Computed values

With DFT (PBE), we obtain for NbWMo2 (Pm) (-1.5% biaxial strain in the (001) plane) a unit cell dimension a of 5.243 angstrom, a cell length b of 4.458 angstrom, a cell length c of 5.615 angstrom, a ρ of 12.04 g cm⁻³, an average nearest-neighbor distance ⟨d_NN⟩ of 2.721 angstrom and a shortest Nb–neighbor distance in the first coordination shell of 2.739 angstrom.

With DFT (PBEsol), we obtain for tetragonal La2RuAlO6 (I4/m) (+1% biaxial strain in the (001) plane) a unit cell dimension a of 5.471 angstrom, a cell length c of 7.755 angstrom, a ρ of 7.179 g cm⁻³, an average nearest-neighbor distance ⟨d_NN⟩ of 2.020 angstrom, a shortest Al–neighbor distance in the first coordination shell of 1.873 angstrom and a largest Al–ligand distance in the first coordination shell of 1.905 angstrom.

Calculations on rhombohedral ScGa2AlO6 (R3) (-1.5% biaxial strain in the (0001) plane) with DFT-LDA yield a cell volume per atom of 9.4 Å³/atom.

With DFT (PBEsol), we obtain for LiBiTiSnO6 (R3) (+0.75% uniaxial strain along [11-20]) a strain-induced change in total energy of 0.287 meV atom⁻¹ and a uniaxial stress (tension positive) of 0.945 GPa.

With DFT-LDA, we obtain for alpha-quartz SiO2 (P3221) a cell volume per atom of 12.3 Å³/atom. In experiments on it, the volume is 12.55 Å³/atom (diffraction).

With PBE0, we obtain for cubic BaSrTi2O6 (Fm-3m) a computed direct gap E_g,dir of 3.945 eV. As measured, BaSrTi2O6 (alloy, Pm-3m) has a smallest direct gap of 3.96 eV (film, optical transmittance).

With LAK, we obtain for trigonal Mo2Se3Te (P3m1) (+1.5% uniaxial strain along [0001], other dimensions held) a computed direct gap E_g,dir of 1.156 eV. In experiments on Mo2Se3Te (alloy, P63/mmc), the optical gap is 1.42 eV (1 layer, photoluminescence peak).

With DFT (PBEsol), we obtain for hexagonal TaP (P-6m2) a K_0 of 216 GPa. When TaP (I41md) is measured, the bulk modulus is 225 GPa (synchrotron XRD in a diamond anvil cell).

Calculations on Ge2TaSbTe5 (P3m1) with rev-vdW-DF2 yield a formation energy per atom of -0.04 eV per atom.

Calculations on rhombohedral GeSi9 (R3m) (-0.8% uniaxial strain along [0001]) with PET-OMAD-S (machine-learned potential) yield a cell volume per atom of 20.2 Å³/atom.

With DFT (r2SCAN), we obtain for Si2GeN4 (P1) (+0.5% uniaxial strain along [010]) (remark: without LO-TO splitting) a highest phonon wavenumber at q = 0 (without LO–TO splitting) of 1022 cm⁻¹.

With DFT (PBE), we obtain for trigonal LaLuO3 (P-3m1) (remark: doubtful) an electron effective mass m* of 1.19 m_e.

Calculations on FeAl (Pm-3m) with RPBE yield a cell volume per atom of 12.3 Å³/atom. In experiments on it, the volume is 12.32 Å³/atom (diffraction).

Calculations on trigonal Mn2Sb2O5 (P-3m1) with DFT-LDA yield a net magnetic moment μ of 1.10 μB per atom.

With SevenNet-0+D3(BJ) (machine-learned potential), we obtain for β-GaAlO3 (C2/m) a cell volume per atom of 10.0 Å³/atom.

Calculations on rhombohedral Sc3AlN4 (R-3m) (+0.75% biaxial strain in the (10-10) plane) with DFT (PBEsol) yield a cell length c of 30.39 angstrom, a ρ of 4.286 g cm⁻³, an average nearest-neighbor distance ⟨d_NN⟩ of 2.169 angstrom, a shortest Al–neighbor distance in the first coordination shell of 2.101 angstrom, a largest Al–ligand distance in the first coordination shell of 2.131 angstrom and a perpendicular strain ε_⊥ along the (10-10) normal of -0.378 %.